As measured, Cr2O3 (R-3c) has a formation enthalpy of -1134.7 kJ/mol, or -2.3521 eV/atom (eskolaite, 298 K). Cr2O3 [R-3c] was studied in r²SCAN+U, where its formation energy equals -2.38 eV/atom.
Experiment gives Co2MnAl (alloy, Pm-3m) a formation enthalpy of -110.4 kJ/mol, or -0.2861 eV/atom (298 K, high-temperature direct synthesis calorimetry). Co$_{2}$MnAl [Fm-3m] was studied in GGA-PBE, where its formation energy equals -0.34 eV/atom.
YZnPO [R-3m] was studied in r²SCAN, where its formation energy equals -2.09 eV/atom.
Experimentally, ZrCo (Pm-3m) has a formation enthalpy of -71.6 kJ/mol, or -0.371 eV/atom (298 K, direct synthesis calorimetry). CsCl-type zirconium cobalt was studied in GGA-PBEsol, where its formation energy equals -0.30 eV/atom.